compound & space group & case & theory & remark & result & experiment \\
\hline
hcp Ru & P63/mmc & - & DFT (PBEsol) & - & bulk modulus 351 GPa & bulk modulus 320.8 GPa (hcp) \\
MgZnSSe & Pmm2 & +0.8% biaxial strain in the (010) plane & DFT (PBEsol) & - & mean electron mass 0.17 electron masses & - \\
Pt & Fm-3m & - & vdW-DF-cx & - & volume 15 Å³ per atom & volume 15.08 Å³/atom (diffraction) \\
ordered GaP$_{0.25}$As$_{0.75}$ & P$\bar{4}$3m, No. 215 & - & DFT (LDA) & - & volume 21 Å³ per atom & - \\
HgCd$_{2}$SeTe$_{2}$ & I$\bar{4}$m2, No. 119 & - & PBE+D3 & - & energy of formation -0.5 eV per atom & - \\
AlScYN$_{3}$ & P3m1, No. 156 & - & PET-OMAD-S (machine-learned potential) & - & shear modulus (Hill average) 117.0 GPa; Young's modulus (Hill average) 292.9 GPa; elastic constant C11 361.4 GPa; elastic constant C12 129.4 GPa; elastic constant C13 92.35 GPa; elastic constant C33 416.0 GPa & - \\
Zn$_{3}$STe$_{2}$ & I$\bar{4}$m2, No. 119 & - & PET-MAD-S 1.6+D3(BJ) (machine-learned potential) & - & elastic constant C44 37.89 GPa; Poisson's ratio (Hill average) 0.286; longitudinal speed of sound in a polycrystal 4.186 km/s; transverse speed of sound in a polycrystal 2.292 km/s; elastic Debye temperature 260.7 K & - \\
AuMo & Pm$\bar{3}$m, No. 221 & - & WC & - & density of states within about 0.4 eV of the Fermi level 1.378 states/eV per atom & - \\
NbTaTi$_{2}$C$_{4}$ & P4/mmm, No. 123 & - & DFT (PBEsol) & - & density 8.270 g/cm³; mean distance to the nearest neighbour 2.175 Å; lattice constant a 3.099 Å; lattice constant c 8.733 Å; mean distance from the Ti site to its 6 nearest neighbours 2.189 Å & - \\
Fe & Fm$\bar{3}$m, No. 225 & - & DFT (PBE) & doubtful & density of states within about 0.4 eV of the Fermi level 1.641 states/eV per atom & - \\
Al$_{2}$InN$_{2}$Sb & I$\bar{4}$m2, No. 119 & - & DFT (PBEsol) & - & density 5.195 g/cm³; mean distance to the nearest neighbour 2.095 Å; lattice constant a 3.441 Å; lattice constant c 17.20 Å; mean distance from the N site to its 4 nearest neighbours 2.057 Å & - \\
HgAg$_{2}$I$_{4}$ & P$\bar{4}$2m, No. 111 & - & DFT (r2SCAN) & - & lattice constant a 6.493 Å; lattice constant c 6.374 Å; density 5.709 g/cm³; mean distance to the nearest neighbour 2.841 Å & a = 6.34, c = 6.34 Å (diffraction); HgAg2I4 (I-4): density 5.93 g/cm³ \\